[WC] Li2O in Fm-3m, +3.6% biaxial strain in the (110) plane, other dimensions held (remark: without LO-TO splitting): maximum zone-center phonon frequency (no LO-TO splitting) = 503 1/cm [observed: unstrained Li2O (antifluorite, Fm-3m): highest zone-centre phonon 520 cm⁻¹ (powder, Raman spectroscopy)]
[GGA-PBE] AlBN2 in Cm, monoclinic, (001) biaxial strain, ε = +1%: electron effective mass = 0.76 mₑ
[HSE06 hybrid DFT] HfOS in F-43m, cubic: computed energy band gap = 2.29 eV
[GGA-PBE] strontium zirconium oxide (Sr3Zr2O7) in I4/mmm, tetragonal, same cell size and shape as Sr3Ti2O7: computed energy band gap = 3.54 eV
[GGA-PBEsol] C14 Laves phase CaLi2 in P63/mmc, on the lattice of CaMg2: density of states within about 0.4 eV of the Fermi energy = 0.715 states/eV per atom, G_Hill = 8.17 GPa, aggregate Young's modulus Y (VRH) = 20.79 GPa, elastic stiffness constant C11 = 27.00 GPa, elastic stiffness constant C12 = 9.80 GPa, elastic stiffness constant C13 = 8.38 GPa
[GGA-PBEsol] wurtzite BeO in P6_3mc, hexagonal, -1.5% [0001] uniaxial strain: volume per atom = 6.8 Å^3/atom [observed: unstrained BeO (P63mc): volume 6.90 Å³/atom (diffraction)]
[GGA-PBE] yttrium scandium indium nitride (YScInN3) in P-3m1, trigonal, (0001) biaxial strain, ε = +2% (remark: doubtful): ΔE vs. the undeformed cell = 11.74 meV atom⁻¹
[CHGNet 0.3.0 (machine-learned potential)] PbSb2O6-type CaO6Sb2 in P-31m, trigonal, (10-10) biaxial strain, ε = +1.6%: ΔE vs. the undeformed cell = 2.800 meV atom⁻¹, mean in-plane stress σ_∥ (positive = tensile) = 1.997 GPa